Calculated properties

An Al-for-Ga substitution in ScInGaN3 (P3m1, #156) (substituted fraction x = 1/4) was studied in SevenNet-0 (machine-learned potential), where its substitution energy equals -1.89 eV.

Within HSE06@PBE, a two-dimensional (2D) nanosheet of 2H-tungsten disulfide (P6_3/mmc, #194) (1L) is found to have an electron affinity of 3.45 eV. Experiment gives WS2 (R3m) an electron affinity of 3.62 eV (film, 1 layer, inverse photoemission with UPS).

The (110) surface of zinc-blende GaP (F-43m) (11.7 Å film) was studied in PBEsol, where its electron affinity equals 4.22 eV. Experiment gives the (110) surface of GaP (F-43m) an electron affinity of 3.74 eV ((110) face, photoemission ionisation energy less the band gap).

Within PBE, the Ir2AlSi2(10-10) surface (P-3m1, #164) (10.7 Å thick) is found to have a density of states within about 0.2 eV of the Fermi level of 0.376 states/eV per atom.

the FeCoNi(100) surface (Imm2, #44) (4.8 Å thick) was studied in LDA (remark: doubtful), where its density of states within about 0.2 eV of the Fermi level equals 1.303 states/eV per atom and its spin polarisation near the Fermi level equals -58.52 %.

A two-dimensional (2D) nanosheet of Ge4H (Br substitution at the outermost H sites) was studied in HSE06, where its electron affinity equals 5.21 eV.

the HfZrCN(11-20) surface (R3m, #160) (9.8 Å thick) was studied in RPBE, where its calculated band gap equals 0.00 eV.

Within PBE, a sheet of Ga6Te2SSe3 (remark: doubtful) is found to have an ionization potential of 5.55 eV.

Within PBEsol, the L11 NiCu(10-10) surface (R-3m, #166) (3.6 Å thick) is found to have a density of states within about 0.2 eV of the Fermi level of 1.468 states/eV per atom.

Within revPBE+D3(BJ), Se substituting for Bi in In3AlAs3Bi (Amm2) (1 in 4) (remark: doubtful: it includes the strain energy of another functional's geometry) is found to have a substitution energy of -1.50 eV.

Within PET-OMAD-S (machine-learned potential), potassium lutetium sulfide (R-3m, #166) is found to have a volume of 24.1 Å³ per atom. Measurements on it find a volume of 24.61 Å³/atom (301 K, diffraction).

Within PBEsol, ScGaAlN3 (P3m1, #156) (remark: doubtful: it includes the strain energy of another functional's geometry) is found to have an energy of formation of -1.16 eV per atom.

HfTiSiGeO8 (I-4m2, #119) was studied in PBE, where its hole mass (harmonic mean over directions) equals 2.280 m_e, its shear modulus (Hill average) equals 92.17 GPa, its Young's modulus (Hill average) equals 241.1 GPa, its elastic constant C11 equals 358.8 GPa, its elastic constant C12 equals 93.91 GPa and its elastic constant C13 equals 149.8 GPa.

The (100) surface of KNi2Se2 (I4/mmm) (5.8 Å film) was studied in r2SCAN, where its density of states within about 0.2 eV of the Fermi level equals 1.103 states/eV per atom.

Within r²SCAN+D3(BJ), a two-dimensional (2D) nanosheet of magnesium chloride (Pmma, #51) (1L) is found to have a cleavage energy of 0.20 J/m².

ScAgP2S6 (P-31c) was studied in PET-MAD-S 1.6+D3(BJ) (machine-learned potential), where its energy of formation equals -0.88 eV per atom.